Formula, Space group, System, Method, Remark, Result, measured
tetragonal CsKNa2Cd4P4, I4mm, -, PET-OMAD-S (machine-learned potential), -, formation energy -0.30 eV per atom, -
trigonal disodium hexafluoroiridate (Na2IrF6), P-31m, pressurized to 7.5 GPa, PET-OMat-S (machine-learned potential), -, volume 12.3 Å³ per atom, -
orthorhombic Pb2Sn2S3Te, Pmm2, -2.4% axial strain in the [100] direction, PBEsol, -, volume 26.6 Å³ per atom, -
Nb6AlAu, Pm-3, -, PET-OMAD-S (machine-learned potential), -, longitudinal speed of sound in a polycrystal 4.881 km/s; transverse speed of sound in a polycrystal 2.367 km/s; elastic Debye temperature 307.1 K, -
Mn23C6, Fm-3m, -, PBEsol, doubtful, lattice constant a 10.24 Å; density 8.256 g/cm³; mean distance to the nearest neighbour 2.069 Å; shortest distance from C to its first shell of neighbours 2.027 Å; longest distance from C to its first shell of neighbours 2.044 Å, "a = 10.598 Å (cubic), density 7.478 g/cm³ (X-ray)"
C28H16N2, C2/c, at 4.5 GPa, r2SCAN+D3(BJ), doubtful: the cell isn't fully relaxed; without LO-TO splitting, highest zone-center phonon frequency 3279 cm⁻¹, -
RuAgF6, P-31c, -, SevenNet-0 (machine-learned potential), -, shear modulus (Hill average) 6.33 GPa; Young's modulus (Hill average) 15.72 GPa; elastic constant C11 16.33 GPa; elastic constant C12 5.08 GPa; elastic constant C13 7.39 GPa; elastic constant C33 20.47 GPa, -
LaPdZn, Pnma, +2% uniaxial strain along [001], SevenNet-l3i5 (machine-learned potential), doubtful: it relaxed to a cell whose proportions differ from the given one's by over 8%, volume 22.0 Å³ per atom, -
orthorhombic chromium diarsenide (CrAs2), Pnn2, pressurized to 10 GPa, HSE06, -, largest spin moment on one atom 2.808 μB, -
rhombohedral BZO (BaZrO3), R-3, same cell size and shape as SrZrO3, HSE06, -, elastic constant C33 149.0 GPa; elastic constant C44 43.43 GPa; Poisson's ratio (Hill average) 0.341; longitudinal speed of sound in a polycrystal 5.696 km/s; transverse speed of sound in a polycrystal 2.800 km/s; elastic Debye temperature 379.9 K, "unstrained BaZrO3 (Pm-3m): Poisson's ratio 0.237 (polycrystal, 96% dense, 298 K), Debye temperature 544 K (from elastic constants, ultrasonic pulse echo)"
tetragonal intermetallic Zr4FeNi, I422, -, r2SCAN, -, elastic constant C33 164.0 GPa; elastic constant C44 31.71 GPa; Poisson's ratio (Hill average) 0.400, -
rhombohedral silver oxide Ag3O2, R-3m, -, r2SCAN-L, -, density of states within about 0.2 eV of the Fermi level 0.847 states/eV per atom, -
monoclinic AlSBr, P21/m, -, rev-vdW-DF2, -, shear modulus (Hill average) 7.96 GPa; Young's modulus (Hill average) 20.30 GPa; Poisson's ratio (Hill average) 0.274, -
orthorhombic intermetallic Mg3Y2Co2, Cmmm, -, PBEsol, without LO-TO splitting, highest zone-center phonon frequency 250 cm⁻¹, -
2H-YCuO2, P63/mmc, "(10-10) biaxial strain, ε = -1.2%", GW (G₀W₀@HSE06), -, calculated band gap 4.09 eV, unstrained YCuO2 (phase not stated): optical gap 3.5 eV
Cu4P6N12O, I-43m, -, BEEF-vdW, -, volume 11.4 Å³ per atom, -